Computed values

Task: estimate the r²SCAN+rVV10 result for RhVTe₂ (P2₁/m, #11).
Answer: formation energy -0.39 eV per atom

Task: estimate the r²SCAN+rVV10 result for Tl₆Se₂S(101̄) surface (C2/m, #12).
Answer: surface energy 0.28 J/m²

Task: estimate the PET-MAD, harmonic, on a structure that the potential relaxed and DFT didn't result for Zn4As2Se (P42/nmc).
Answer: lowest optical phonon at Γ (negative if imaginary) by a learned potential -37 cm⁻¹, highest phonon at Γ without the LO shift by a learned potential 252 cm⁻¹, lowest phonon among the waves that double the cell (negative if imaginary) by a learned potential -37 cm⁻¹, most imaginary phonon (negative, or 0 if there is none) by a learned potential -37 cm⁻¹ and top of the phonon spectrum by a learned potential 256 cm⁻¹

Task: estimate the DFT-r2SCAN result for Zr₃MoN₆ (P2₁/m, #11).
Answer: magnetic moment 0.00 μB per atom

Q: What does DFT-HSE06 give for B₅C₂ (Cc, #9)?
A: The theoretical least direct gap is 3.85 eV.

Q: What does DFT-r2SCAN give for MoCrP₂ (P6̄m2, #187)?
A: The shear modulus is 108 GPa and the Young's modulus is 234 GPa.

Q: What does DFT-r2SCAN give for Sr2CuNiCoFeN4 (P4mm)?
A: The volume is 13.8 Å³ per atom.

Task: estimate the DFT-r2SCAN result for Ni₄PdPt(113) surface (Amm2, #38).
Answer: surface energy 1.75 J/m²

Q: What does r²SCAN+rVV10 give for Cu₆InP₃ (Imm2, #44)?
A: The density is 6.79 g/cm³, the energy above competing phases is 155 meV/atom, the cohesive energy is 3.79 eV/atom and the states at Fermi level is 0.17 per eV per atom.

Task: estimate the DFT-r2SCAN result for Co3Ni (Pmmn).
Answer: density 9.23 g/cm³, energy above competing phases 6 meV/atom, cohesive energy 4.72 eV/atom and states at Fermi level 0.54 per eV per atom

Q: What does r²SCAN+rVV10 give for CdBr₂Cl₃ (P1, #1)?
A: The volume is 27.9 Å³ per atom.

Q: What does r²SCAN+rVV10 give for Mg₂WSe₄ (P3m1, #156)?
A: The magnetic moment is 0.00 μB per atom.

Task: estimate the DFT-r2SCAN result for MnFe₃PtB₄(111) surface (P4₂mc, #105).
Answer: surface energy 1.94 J/m²

Task: estimate the DFT-r2SCAN result for Fe₃GaAl(022̄1) surface (R3̄m, #166) (remark: perhaps lowered by a distortion).
Answer: surface energy 1.75 J/m²

Q: What does r²SCAN+U give for Ni₂FeF₇ (P2₁2₁2, #18)?
A: The largest atomic moment is 4.07 μB, the magnetisation is 0.00 T and the lead of parallel spins over the best other order is -50 meV per magnetic atom.

Q: What does r²SCAN+rVV10 give for As₂Te₃ (P3₁, #144)?
A: The shear modulus is 16 GPa and the Young's modulus is 38 GPa.

Task: estimate the r²SCANh result for Fr3(TeO3)At (P3).
Answer: magnetic moment 0.00 μB per atom

Task: estimate the r²SCAN+rVV10 result for NiAuNO₅ (P1̄, #2) (remark: the magnetic order is undecided).
Answer: largest atomic moment 1.66 μB, magnetisation 0.15 T, size of the spin polarisation at Fermi level 62 % and lead of parallel spins over the best other order 2 meV per magnetic atom

Task: estimate the r²SCAN+U result for Ni₂InGaO₅ (P2₁/m, #11).
Answer: volume 11.0 Å³ per atom

Q: What does DFT-r2SCAN give for BeCN₂ (Pnma, #62)?
A: The formation energy is -0.55 eV per atom.

Task: estimate the r²SCAN+rVV10 result for Cr4Sb2P3 (Pm) (remark: the magnetic order is undecided).
Answer: magnetic moment 0.15 μB per atom

When LaAlO3 (Pm-3m) is measured, the volume is 11.08 Å³/atom (diffraction).
Task: estimate the DFT-r2SCAN result for LaAlO3 (P-1).
Answer: volume 15.2 Å³ per atom

Task: estimate the a test of r²SCAN+U's magnetic order (no splitting calculated) result for MnFeF6 (P1).
Answer: mean altermagnetic splitting in HSE06 0.000 eV

Q: What does r²SCAN+rVV10 give for ordered Bi₂Te₀.₅S₂.₅ (Pmc2₁, #26)?
A: The volume is 28.0 Å³ per atom.

Task: estimate the the learned potential PET-OMATPES, at its own relaxed structure and not DFT's result for LaMgNiN2 (C2/m).
Answer: volume in a learned potential, at its own relaxed structure 15.56 Å³ per atom, formation energy in a learned potential, at its own relaxed structures -0.824 eV per atom and energy above rivals in a learned potential, at its own relaxed structures 110 meV per atom

Q: What does DFT-r2SCAN give for TaW₂N₅ (Pc, #7)?
A: The theoretical band gap is 0.00 eV.

Q: What does DFT-r2SCAN give for MgVMo₃N₆(112̄2) surface (P6̄c2, #188)?
A: The surface energy is 2.28 J/m².

Task: estimate the DFT-r2SCAN result for W₂Ge (P4/nmm, #129).
Answer: volume 15.4 Å³ per atom

Q: What does a learned potential, in random cells that it relaxed and DFT didn't give for HfTa₃Mn₃Fe₄Zn (P3m1, #156) (pair: Fe Mn)?
A: The ordering energy by a learned potential, in cells that it relaxed and DFT didn't is 9 meV per atom.

Q: What does DFT-r2SCAN give for CaMgSi (F4̄3m, #216)?
A: The formation energy is -0.41 eV per atom.

Q: What does DFT-r2SCAN give for Pt₅Si₂ (I4/m, #87)?
A: The density is 15.53 g/cm³, the cohesive energy is 6.08 eV/atom and the states at Fermi level is 0.284 per eV per atom.

Q: What does the RPA on the volume (on r²SCAN's orbitals) give for Na₃LiFe₄O₁₂ (R3, #146)?
A: The volume by the RPA is 10.62 Å³ per atom.